DFT results

Crystal; Symmetry; Case; Theory; Remark; Result; experiment
Hg5SeTe4; Cm; (010) surface, 9.1 Å film; PBEsol; doubtful: the cells may differ in a second way, such as a distortion that only some of them made, so their differences needn't come from the stated change; ionization energy 4.95 eV; -
La3IrNi2Zn3; -; (10-10) film, about 12 Å thick (on the ordered crystal's own axes); r2SCAN; -; work function 2.62 eV; -
monoclinic TiSTe; No. 10; nanosheet, 2L; rVV10; -; density of states within about 0.2 eV of the Fermi level 0.327 states/eV per atom; -
orthorhombic La4Ti2Zn2Bi3AsO4; No. 42; -; r2SCAN; -; mean distance from Bi to its 4 nearest neighbours 2.811 Å; -
monoclinic WTlOBr4; No. 12; neutral Br-site vacancy (site 1 of 2), pure-element reservoirs, 28-atom supercell; rVV10; -; defect formation energy 2.59 eV; -
HfZr2Rh3; -; (001) surface slab, approximately 15 Å thick, indexed in the unit cell of the ordered structure; OFR2; -; density of states within about 0.2 eV of the Fermi level 0.520 states/eV per atom; -
Heusler MnPd2In (110); -; 6.7 Å thick film; r2SCAN; -; surface energy 1.21 J/m2; -
Ag2AlF5; Immm; (010) surface, 14.0 Å film; r²SCAN+D3(BJ)+SOC; doubtful: it includes the strain energy of another functional's geometry; surface energy 0.73 J/m2; -
monoclinic CaSn2Ge2O9; No. 5; -; PBEsol; -; volume 13.6 Å³/atom; -
monoclinic Zr4Zn2S; No. 12; -; PET-OMAD-S (machine-learned potential); -; volume 18.9 Å³/atom; -
triclinic Cs2ThH2S4; No. 2; -; MACE-MPA-0 (machine-learned potential); -; volume 29.7 Å³/atom; -
cubic Mn4LiCo7Si4; No. 227; distant pair; HSE06; doubtful: it includes the strain energy of another functional's geometry; interaction energy of the pair (negative for attraction) -0.145 eV; -
tetragonal Ti4AgZn (110); No. 123; 4.2 Å thick film; BEEF-vdW; doubtful: it includes the strain energy of another functional's geometry; surface energy 1.74 J/m2; -
monoclinic Ag4Zn2Ga5 (100); No. 12; 9.5 Å thick film; HSE06; doubtful; work function 4.28 eV; -
alpha-quartz SiO2; -; -; r2SCAN; -; volume 12.7 Å³/atom; volume 12.62 Å³/atom (diffraction)
rhombohedral PbSnTe2 (11-20); No. 166; 4.5 Å thick film; LDA; -; calculated band gap 0.89 eV; -